First-principles data

Formula & Symmetry & Case & observed & Theory & Remark & Result \\
\hline
SnSi2Ge3 & P3m1 & - & - & LDA & - & DOS within ~0.4 eV of E$_F$ 0.077 states/eV per atom \\
AlB$_2$Fe$_2$ MAB phase & - & - & ordered moment = 1.4 μB (orthorhombic AlFe2B2 type, for Fe, neutron powder diffraction) & PBEsol & - & DOS within ~0.4 eV of E$_F$ 0.495 states/eV per atom; spin polarization near E$_F$ -5.79 %; largest on-site spin moment 1.208 μB \\
Zr3NbO8 & Pmm2 & - & - & PW91 & doubtful & DOS within ~0.4 eV of E$_F$ 0.298 states/eV per atom \\
CuS$_4$Ti$_2$ & No. 141 & - & - & r2SCAN & doubtful & DOS within ~0.4 eV of E$_F$ 0.458 states/eV per atom \\
Cu$_2$Ru$_4$Ta$_3$Ti$_3$ & No. 164 & scandium atom occupying a titanium lattice site (Sc$_{Ti}$) (14-fold site), 8.33% Sc & - & r²SCAN+D3(BJ) & - & DOS within ~0.4 eV of E$_F$ 0.492 states/eV per atom \\
cobalt & No. 225 & - & Co (cubic close-packed (fcc), nanocrystalline, Fm-3m): ordered moment = 1.8 μB (film, 21.6 nm, for Co, 300 K, SQUID magnetometry) & PBEsol & - & DOS within ~0.4 eV of E$_F$ 1.131 states/eV per atom; spin polarization near E$_F$ -63.16 %; largest on-site spin moment 1.631 μB \\
B$_3$C$_5$Cs & No. 38 & neutral carbon antisite on the boron site (C$_{B}$) (next to 2 B and 1 C), 36-atom cell & - & PBEsol & doubtful & DOS within ~0.4 eV of E$_F$ 0.144 states/eV per atom \\
hexagonal Laves phase Fe$_2$Ta & - & manganese atom occupying a tantalum lattice site (Mn$_{Ta}$), 1 in 12 & - & PBE & - & DOS within ~0.4 eV of E$_F$ 1.247 states/eV per atom; spin polarization near E$_F$ -10.15 %; M$_{tot}$ per cell 31.73 μB; largest on-site spin moment 3.106 μB \\
Al$_5$Cu$_2$ & No. 2 & - & - & LDA & - & DOS within ~0.4 eV of E$_F$ 0.319 states/eV per atom \\
1T-titanium disulfide & - & scandium atom occupying a titanium lattice site (Sc$_{Ti}$), under +3% of biaxial strain in the (0001) plane, 11.1% Sc & - & GFN1-xTB (tight binding) & doubtful: it relaxed to a cell whose proportions differ from the given one's by over 8% & DOS within ~0.4 eV of E$_F$ 0.546 states/eV per atom \\
PdNiGe & P4/nmm & - & - & PBE & - & DOS within ~0.4 eV of E$_F$ 0.230 states/eV per atom \\
CNTi$_2$ & No. 166 & vanadium atom occupying a titanium lattice site, 1 in 14 & - & PBE & - & DOS within ~0.4 eV of E$_F$ 0.332 states/eV per atom \\